Calculated properties

HSE06+D3(BJ) run on Mo2Ti2S7Te (space group No. 156), neutral tellurium antisite on the sulfur site (site 6 of 7), periodic cell with 36 atoms (remark: doubtful) finished: total spin moment per cell = 2.546 μB
DFT-r2SCAN run on V3Mn2O8 (space group No. 12), iron substitutional on manganese, substitution level 1/4 finished: unit-cell parameter a = 10.50 angstrom, cell length b = 5.782 angstrom, unit-cell parameter c = 4.835 angstrom, average bond length at the dopant site (6 nearest neighbors) = 2.120 angstrom, relative change in volume per atom = -0.759 %
MEAM (force field) run on Ni8Co4Mn (space group No. 12) finished: volume = 11.1 A^3/atom
PET-OMat-S (machine-learned potential) run on LuGe (space group P21/m) finished: GH = 50.61 GPa, Young's modulus (Voigt–Reuss–Hill average) = 126.1 GPa, VRH Poisson's ratio = 0.246, polycrystalline P-wave velocity = 3.960 km/s, isotropic aggregate VS = 2.298 km/s, Debye temperature from elastic constants = 273.2 K
DFT-r2SCAN run on AlCuNiTi, film, in (110) orientation,, about 8 Å thick, with cobalt in place of the outermost aluminum (remark: doubtful) finished: magnetic moment = 0.09 μ_B/atom
DFT (LDA) run on Nb3Si2 (space group No. 127) finished: average DOS within approximately ±0.4 eV of the Fermi level = 0.593 states/eV per atom
DFT-HSE06 run on Sr4HfTiO8 (space group Cmmm) finished: Sr2TiO4–Sr2HfO4 mixing energy (I4/mmm endmembers as reference) = 3.370 meV atom⁻¹
AM05 run on Sn2NiPd (space group No. 164), (10-10) face, thickness t = 10.4 Å finished: work function φ = 4.11 eV
r2SCAN+D3(BJ) run on Pt4TiSe8Te2 (space group No. 156) finished: average DOS within approximately ±0.4 eV of the Fermi level = 0.299 states/eV per atom, DOS spin polarization near EF = 10.12 %, maximum local spin moment = 0.127 μB
DFT-r2SCAN run on CuBaSi (space group No. 198), (001) face, thickness t = 13.1 Å finished: average nearest-neighbour interatomic distance = 2.573 angstrom, slab thickness between the outermost nuclei = 12.04 angstrom, separation of the closest pair of atoms = 2.242 angstrom
DFT-HSE06 run on Tl2CaBr4 (space group No. 2) finished: computed largest gap near EF = 4.005 eV, computed E_LUMO − E_HOMO = 4.005 eV
DFT-HSE06 run on Al7Ag2La3 (space group No. 166), neutral aluminum antisite on the silver site, supercell size: 48 atoms, reference: pure elements (remark: doubtful: it includes the strain energy of another functional's geometry) finished: defect formation energy = 0.22 eV
rMS-RPBEl run on AuSrAs (space group No. 187), neutral arsenic antisite on the gold site, periodic cell with 24 atoms finished: average DOS within approximately ±0.4 eV of the Fermi level = 0.212 states/eV per atom
DFT-HSE06 run on PdTl2ClBr3 (space group No. 38) (remark: doubtful) finished: computed largest gap near EF = 1.760 eV
optB88-vdW run on CsIO3 (space group Pmn21), N substituting for O (5-fold site), 1 in 18 (remark: doubtful) finished: computed largest gap near EF = 2.197 eV [measured: undoped CsIO3 (R3m): band gap 4.2 eV (powder)]
PET-OMat-S (machine-learned potential) run on PtNi3S4 (space group No. 69) finished: bulk elastic modulus = 107 GPa
GAM run on Ir4Sc2Mg2B (space group No. 139), cadmium substitutional on magnesium, substitution level 1/8 (remark: doubtful: it includes the strain energy of another functional's geometry) finished: energy of substitution = 0.61 eV
HISS run on AsS2 (space group No. 5), 2D slab, 2-layer-thick film finished: computed bandgap = 3.38 eV
DFT-HSE06 run on Zn2MgTe3 (space group No. 4) finished: computed largest gap near EF = 2.467 eV, computed E_LUMO − E_HOMO = 2.467 eV
DFT-HSE06 run on double perovskite strontium yttrium tantalate, (010) face, thickness t = 11.7 Å finished: electron affinity = 1.65 eV
HSE06+D3(BJ) run on sudovikovite (platinum diselenide), cadmium substitutional on platinum, substitution level 1/9 (remark: doubtful: it includes the strain energy of another functional's geometry) finished: energy of substitution = 0.90 eV
HISS run on PtNa2S2 (space group No. 36), (100) face, thickness t = 5.3 Å (remark: doubtful: the k-mesh, or the interpolation on it, may be too coarse) finished: computed lowest direct band-gap energy E_dir = 0.271 eV
DFT (LDA) run on AlGa3Co4 (space group No. 123), (110) face, thickness t = 10.0 Å finished: average DOS within approximately ±0.2 eV of the Fermi level = 0.623 states/eV per atom
DFT-HSE06 run on In6YLa5 (space group No. 71), (001) face, thickness t = 8.2 Å finished: computed bandgap = 0.00 eV
DFT-PBEsol run on Ti4SiC2Sb (space group No. 187) finished: volume = 13.6 A^3/atom
DFT-r2SCAN run on LaFAt2 (space group No. 160), chlorine substitutional on astatine (site 1 of 2), substitution level 1/14 (remark: doubtful: it includes the strain energy of another functional's geometry) finished: energy of substitution = -1.22 eV
PET-MAD-S 1.6 (machine-learned potential) run on Au3SnSb2 (space group I4/mmm) finished: c11 = 96.06 GPa, c12 = 98.22 GPa, c13 = 51.98 GPa, c33 = 111.1 GPa, c44 = -4.51 GPa
DFT-r2SCAN run on CoRuSi2 (space group No. 4), (100) face, thickness t = 9.1 Å (remark: doubtful) finished: work function φ = 4.44 eV
DFT (LDA) run on Pb6S2SeTe3 (space group No. 12) finished: computed largest gap near EF = 0.482 eV, computed E_LUMO − E_HOMO = 0.482 eV
DFT-HSE06 run on AgPtLa2Mg4 (space group No. 38), (010) face, thickness t = 11.0 Å finished: computed bandgap = 0.00 eV
DFT-HSE06 run on double perovskite NiMnSc2O6, (010) face, thickness t = 10.7 Å (remark: not the ground state) finished: computed bandgap = 2.71 eV
PET-MAD-S 1.6 (machine-learned potential) run on W2SrO6 (space group No. 12) finished: bulk elastic modulus = 112 GPa